RuCuAl in I4mm; r²SCAN; theoretical density: 8.197 g/cc; mean distance to the closest neighbouring atom: 2.539 Å; a-axis length: 2.994 Å; lattice constant c: 8.661 Å; average distance from the Ru site to its 12 nearest neighbors: 2.691 Å
BaSrIr4Ge4 in Cmmm, no. 65; GGA-PBEsol; theoretical density: 11.00 g/cc; mean distance to the closest neighbouring atom: 2.625 Å; a-axis length: 5.916 Å; b lattice parameter: 11.07 Å; lattice constant c: 5.920 Å; average distance from the Ba site to its 16 nearest neighbors: 3.393 Å
Sc3Co6In2Ga in C2/m; r²SCAN; theoretical density: 7.757 g/cc; mean distance to the closest neighbouring atom: 2.585 Å; a-axis length: 8.749 Å; b lattice parameter: 5.920 Å; lattice constant c: 6.719 Å; β (conventional cell): 104.3 degrees
TiRuAu2 in P4/mmm; r²SCAN; theoretical density: 14.40 g/cc; mean distance to the closest neighbouring atom: 2.714 Å; a-axis length: 3.838 Å; lattice constant c: 4.251 Å; average distance from the Au site to its 12 nearest neighbors: 2.814 Å
Cs2Li4LaAcAs4 in C2/m, no. 12; GGA-PBEsol; theoretical density: 4.889 g/cc; mean distance to the closest neighbouring atom: 2.856 Å; a-axis length: 20.18 Å; b lattice parameter: 4.492 Å; lattice constant c: 7.788 Å; β (conventional cell): 112.7 degrees
Cu2PdZn4 in I4/mmm, no. 139; r²SCAN; theoretical density: 8.136 g/cc; mean distance to the closest neighbouring atom: 2.578 Å; a-axis length: 5.401 Å; lattice constant c: 6.927 Å; average distance from the Cu site to its 8 nearest neighbors: 2.578 Å
zircon-type YVO4; r²SCAN; theoretical density: 4.239 g/cc; mean distance to the closest neighbouring atom: 1.806 Å; a-axis length: 7.129 Å; lattice constant c: 6.285 Å; avg. distance from Y to its 8 NNs: 2.369 Å [measured: density = 4.22 g/cm³ (298 K), a = 7.116, c = 6.287 Å (powder XRD)]
KHg2GaSe4 in I-4, no. 82; HSE; theoretical density: 5.610 g/cc; mean distance to the closest neighbouring atom: 2.582 Å; a-axis length: 6.154 Å; lattice constant c: 12.91 Å; avg. distance from Hg to its 4 NNs: 2.712 Å
TaCrSiC3 in P3m1, no. 156; r²SCAN; theoretical density: 6.878 g/cc; mean distance to the closest neighbouring atom: 1.956 Å; a-axis length: 3.199 Å; lattice constant c: 8.095 Å; average distance from the Cr site to its 4 nearest neighbors: 1.974 Å
HfGe in Fm-3m; r²SCAN; theoretical density: 10.49 g/cc; mean distance to the closest neighbouring atom: 2.708 Å; a-axis length: 5.417 Å; average distance from the Ge site to its 6 nearest neighbors: 2.708 Å
YSc2Al2N5 in I4/mmm, no. 139; r²SCAN; theoretical density: 4.511 g/cc; mean distance to the closest neighbouring atom: 2.096 Å; a-axis length: 3.177 Å; lattice constant c: 22.08 Å; average distance from the Al site to its 6 nearest neighbors: 2.221 Å
Na2KAt3 in P-3m1, no. 164; r²SCAN; theoretical density: 4.895 g/cc; mean distance to the closest neighbouring atom: 3.394 Å; a-axis length: 4.835 Å; lattice constant c: 11.98 Å; average distance from the Na site to its 6 nearest neighbors: 3.359 Å
InAl4N3As2 in I-4m2, no. 119; r²SCAN; theoretical density: 4.548 g/cc; mean distance to the closest neighbouring atom: 2.111 Å; a-axis length: 3.545 Å; lattice constant c: 24.09 Å; average distance from the N site to its 4 nearest neighbors: 1.984 Å
ZrMo2N3 in R32, no. 155; r²SCAN; theoretical density: 8.491 g/cc; mean distance to the closest neighbouring atom: 2.170 Å; a-axis length: 5.125 Å; lattice constant c: 16.77 Å; average distance from the Mo site to its 6 nearest neighbors: 2.178 Å
Sr2HgO3 in R-3m, no. 166; HSE (remark: doubtful: two programs disagree under PBEsol); theoretical density: 6.121 g/cc
HfNb2TaC4 in Pmmm; r²SCAN; theoretical density: 10.72 g/cc; mean distance to the closest neighbouring atom: 2.241 Å; a-axis length: 3.186 Å; b lattice parameter: 4.519 Å; lattice constant c: 6.382 Å; average distance from the Hf site to its 6 nearest neighbors: 2.274 Å